Calculated properties

| Formula | Symmetry | System | Theory | Result | measured |
|---|---|---|---|---|---|
| ferruccite (sodium borofluoride) | Cmcm, orthorhombic | - | r2SCAN | electron band mass 0.63 m_e | - |
| HfLi₂O₆W | C2, monoclinic | - | PET-OMat-S (machine-learned potential) | average volume per atom 13 Å^3/atom | - |
| GeHf₂O₈Si | Cmm2, orthorhombic | - | B3LYP | calculated band gap 4.9 eV | - |
| AlB2-type tantalum diboride | - | - | PBE | ρλ figure of merit for basal-plane transport 5.937 10⁻¹⁶ Ω m²; ρ0λ along c 5.604 10⁻¹⁶ Ω m² | - |
| As₂Ga₄PSb | Pm, monoclinic | - | GFN1-xTB (tight binding) | bulk modulus B 59 GPa | - |
| Al₃CrFe₂ | R32, rhombohedral | - | PBE | a-axis length 4.662 Å; c-axis length 24.63 Å | - |
| cubic perovskite NbO₃Sr | - | - | LAK | N(E) within ~0.2 eV of EF 0.253 states/eV per atom | - |
| GaAlBi2 | P3m1 | +3% biaxial strain in the (0001) plane | PBEsol | a-axis length 4.604 Å; c-axis length 7.252 Å; density 6.418 g/cc; average nearest-neighbor distance 2.768 Å; minimum first-shell coordination distance d_min of Bi 2.761 Å; maximum first-shell bond length around bismuth 2.795 Å | - |
| Al6S7 | P21/m | at 6 GPa | PBE | N(E) within ~0.4 eV of EF 0.110 states/eV per atom | - |
| CuInO₂ (copper indium oxide) | P4mm, tetragonal | on the lattice of CuGaO2 | r2SCAN | calculated band gap 0.0 eV | - |
| ZnO (zinc monoxide) | P6₃/mmc, hexagonal | - | PBEsol+D3(BJ) | average volume per atom 13 Å^3/atom | ZnO (P63mc): volume 11.90 Å³/atom (293 K, diffraction) |
| S₂Se₂SiSn | C2, monoclinic | +4.5% biaxial strain in the (001) plane | PBEsol | strain energy 11.41 meV per atom; mean in-plane normal stress in the tension-positive convention 1.475 GPa | - |